First-principles data

At the HLE17 level, Ca2SnSe4 (Cmmm) shows a threshold energy for strong absorption (10 per micrometer) of 2.200 eV, a R(589 nm) of 21.68 %, a refractive index at 589 nm of 2.653, an Im(ñ) at 589 nm of 0.453, a refractive index at 193 nm of 2.071 and an Im(ñ) at 193 nm of 2.414.

At the DFT-LDA level, Ta2Sn2S7Se (P3m1) (2 GPa) shows a theoretical electronic band gap of 0.0 eV.

At the WC level, Nb3Cr3C2N4 (P3m1) (remark: doubtful: it includes the strain energy of another functional's geometry) shows a formation enthalpy of -0.6 eV atom⁻¹.

At the GW (G₀W₀@PBE) level, Zn2SnSiO6 (R3) shows a theoretical electronic band gap of 4.0 eV.

According to DFT-LDA, ZrW4Se10 (P-3m1) has an average DOS within approximately ±0.4 eV of the Fermi level of 0.454 states/eV per atom.

At the r²SCAN+D3(BJ) level, C22H4F8O2 (P-1) (2 GPa) shows a longest H bond length in the first coordination shell of 1.082 Å.

At the HSEsol level, LaC2 (Fm-3m) shows a cell volume per atom of 17 Å^3/atom. Experiment gives LaC2 (I4/mmm) a volume of 16.95 Å³/atom (diffraction).

At the DFT (PBEsol) level, Au7Al3 (C2/m) shows a cell volume per atom of 16 Å^3/atom.